Calculated properties

## chalcopyrite cadmium silicon phosphide
B3LYP results
calculated maximum gap around the Fermi energy: 2.678 eV
calculated E_LUMO − E_HOMO: 2.678 eV
measured: band gap = 2.2 eV (chalcopyrite, 0 K)

## Sn2TiO4 in P42/mbc, Lu dopant on a Ti site, 1 in 4
PBEsol+U results
calculated maximum gap around the Fermi energy: 1.200 eV
calculated E_LUMO − E_HOMO: 0.000 eV
measured: undoped Sn2TiO4 (P42/mbc): band gap = 1.5 eV (powder, surface photovoltage spectroscopy)